Computed values

With PBE, we obtain for a sheet of ZrReSe4 an E_vac − E_F of 5.3 eV. Calculations on ordered GaTe₀.₅Se₀.₅ (P3m1) (-0.8% isotropic strain within the (0001) plane) with MACE-MPA-0+D3(BJ) (machine-learned potential) yield a total energy per atom referenced to zero strain of 0.886 meV per atom and a mean biaxial stress (tension positive) of -0.671 GPa. Calculations on TaPtSe₄ (P2/m) with r2SCAN+rVV10 yield an electronic DOS in a window of about ±0.2 eV centered on the Fermi energy of 0.536 states/eV per atom. Calculations on δ-MoN (P63mc) (+2.4% biaxial strain in the (0001) plane) with r2SCAN yield an electronic DOS in a window of about ±0.4 eV centered on the Fermi energy of 0.368 states/eV per atom. With PBEsol, we obtain for HfTiZr2O8 (I-42m) (+1% biaxial strain in the (100) plane) a calculated band gap of 3.4 eV. With PBE, we obtain for CdS (P6₃mc) (at p = 0.5 GPa) (remark: without LO-TO splitting) a highest Γ-point phonon frequency of 285 cm^-1. Experimentally, CdS (F-43m) has a highest zone-centre phonon of 246 cm⁻¹ (film, 4.1 nm, 100 K, in situ resonant Raman). Calculations on KCoF3 (P4/mmm) with PBEsol yield an a of 4.001 Å, a c of 8.117 Å, a ρ of 3.962 g cm⁻³, an average nearest-neighbour interatomic distance of 2.172 Å, a minimum first-shell coordination distance d_min of F of 2.001 Å and a maximum distance from F to its first-shell neighbors of 2.029 Å. When KCoF3 (perovskite, Pm-3m) is measured, the density is 3.82 g/cm³. With PW91, we obtain for PtPdAuCd (P2/m) a calculated band gap of 0.0 eV. With HSEsol, we obtain for cubic Mg₂Ge a calculated band gap of 0.5 eV. Measurements on Mg2Ge (Fm-3m) find a band gap of 0.54 eV (polycrystal). Calculations on 14H-SiC with PBE yield an a of 3.100 Å, a c of 35.49 Å, a ρ of 3.156 g cm⁻³, an average nearest-neighbour interatomic distance of 1.898 Å and a shortest Si–X distance (X any atom) of 1.897 Å. When SiC (P3m1) is measured, a = 3.08, c = 35.277 Å (diffraction). When SiC (phase not stated) is measured, the density is 3.21 g/cm³ (300 K). With PBEsol, we obtain for zinc-blende AlAs (F4̄3m) a ρ of 3.690 g cm⁻³, an average nearest-neighbour interatomic distance of 2.460 Å, an a of 5.682 Å and a mean bond length between the As site and its 4 nearest neighbours of 2.460 Å. Experimentally, it has a density of 3.7 g/cm³ (zincblende, 298 K) and a = 5.66 Å (cubic, single crystal, 300 K). With PBEsol, we obtain for TaHfCN (P3m1) an enthalpy of formation of -0.8 eV atom⁻¹. With LDA, we obtain for InTe (P6̄m2) (remark: without LO-TO splitting) a highest Γ-point phonon frequency of 215 cm^-1. Calculations on SrSnO₃ (Imma) (-4.5% (001) biaxial strain, out-of-plane dimension fixed) with PET-OMat-S (machine-learned potential) (remark: without LO-TO splitting) yield a highest Γ-point phonon frequency of 801 cm^-1. With optB88-vdW, we obtain for ZrCl4 (C2/c) an enthalpy of formation of -2.1 eV atom⁻¹. In experiments on ZrCl4 (P2/c), the formation enthalpy is -980.5 kJ/mol (single crystal, 298 K). With PET-MAD-S 1.6 (machine-learned potential), we obtain for TiTaVSi₆ (P2) a compression modulus of 158 GPa. With PBE+D3, we obtain for ordered Ga₀.₅Al₀.₅P (P3m1) (-1.5% strain applied along the [112̄0] axis) a mean atomic volume of 21 Å³/atom. Calculations on In₃AlAs₂Bi₂ (Cm) with r2SCAN (remark: doubtful: it includes the strain energy of another functional's geometry) yield an enthalpy of formation of -0.2 eV atom⁻¹. With r2SCAN, we obtain for AuBi₄ (Ccce) (remark: doubtful) an electronic DOS in a window of about ±0.2 eV centered on the Fermi energy of 0.351 states/eV per atom. Calculations on a free-standing 2D crystal of TaSSe with r2SCAN (remark: doubtful) yield an E_vac − E_F of 5.7 eV. Calculations on SnP₃ (R3̄m) with PBE yield a lowest optical-branch frequency at the BZ center (negative for an imaginary mode) of 71.14 cm^-1. With PBEsol, we obtain for BaSrTiSnO₆ (F4̄3m) a mean atomic volume of 13 Å³/atom. With r2SCAN+D4, we obtain for Al3BP4 (P-43m) (remark: without LO-TO splitting) a highest Γ-point phonon frequency of 578 cm^-1. With PET-MAD-S 1.6 (machine-learned potential), we obtain for AuNbCGe (R3m) a shear modulus (VRH average) of 18.99 GPa, a Young's modulus (Voigt–Reuss–Hill average) of 54.19 GPa, a stiffness matrix element C11 of 148.7 GPa, a stiffness matrix element C12 of 80.78 GPa, a stiffness matrix element C13 of 121.0 GPa and a stiffness matrix element C33 of 246.6 GPa. Calculations on ZrOSe (F4̄3m) with PBEsol yield a mean atomic volume of 17 Å³/atom. With PBEsol, we obtain for LiI (Fm-3m) a mean atomic volume of 26 Å³/atom. When it is measured, the volume is 27.00 Å³/atom (diffraction). With SevenNet-0 (machine-learned potential), we obtain for BaLaInO₄ (I4mm) a mean atomic volume of 16 Å³/atom. With PBE+D3(BJ), we obtain for W₂Mo₂S₃Te₅ (Pm) an enthalpy of formation of -0.4 eV atom⁻¹. With optB88-vdW, we obtain for Au (Im3̄m) an average band velocity magnitude at E_F of 14.44 10⁵ m/s, a stiffness matrix element C11 of 160.0 GPa, a stiffness matrix element C12 of 163.4 GPa and a stiffness matrix element C44 of 79.63 GPa. Calculations on AgNiAl₂ (P6̄m2) with PET-OMat-S (machine-learned potential) yield a shear modulus (VRH average) of 39.69 GPa, a Young's modulus (Voigt–Reuss–Hill average) of 104.7 GPa, a stiffness matrix element C11 of 133.3 GPa, a stiffness matrix element C12 of 76.49 GPa, a stiffness matrix element C13 of 62.73 GPa and a stiffness matrix element C33 of 205.6 GPa. With r2SCAN+D3(BJ), we obtain for Nb₃ReS₄Se₄ (P3m1) (+1% isotropic strain within the (0001) plane) a mean atomic volume of 21 Å³/atom. Calculations on GeSiCSn (P3m1) with PBE yield a mean atomic volume of 19 Å³/atom.